buckhornite (Pb2BiAuTe2S3): theory against experiment

Density. Calculations give 8.16 g/cm³ with r²SCAN+rVV10. Experiment gives 8.347 g/cm³ (buckhornite, orthorhombic, calculated from X-ray cell).

Volume. Calculations give 26.48 Å³/atom with r²SCAN+rVV10. Measurements give 26.33 Å³/atom (293 K, diffraction).